First-principles data

With optB88-vdW, we obtain for Rb2K2Sr3CaSb4 (space group Fmm2, #42) a calculated band gap of 1.17 eV.
Calculations on YNi4Ga (space group Cmmm, #65) (at the lattice parameters of YNi4Si) with rSCAN yield a calculated band gap of 0.00 eV.
With HSE06+D3(BJ), we obtain for NbVMo2Se8 (space group Pmm2, #25) a calculated band gap of 0.00 eV.
Calculations on CoCu2SiSe4 (space group I-42m, #121) with DFT (r2SCAN) (remark: not the ground state) yield a calculated band gap of 0.34 eV.
With evGW0@r²SCAN, we obtain for TiGe3O8 (space group P-4m2, #115) a calculated band gap of 7.40 eV.
With hybrid DFT (HSE06), we obtain for GaAl2N3 (space group Immm) (at 4 GPa) a calculated band gap of 4.25 eV. In experiments on GaAl2N3 (alloy, P63mc), the band gap is 4.87 eV (film, optical transmittance and reflectance).
With hybrid DFT (HSE06), we obtain for alpha-cristobalite GeO2 (space group P41212, #92) (ε_biax = +1% in the (110) plane) a calculated band gap of 5.47 eV. Experiment gives unstrained GeO2 (rutile, P42/mnm) a band gap of 4.68 eV.
With DFT (LDA), we obtain for ZrN (space group P-62m) (+1.2% biaxial strain in the (0001) plane) a calculated band gap of 0.00 eV. Experiment gives unstrained ZrN (phase not stated) a band gap of 0 eV (metallic, no gap).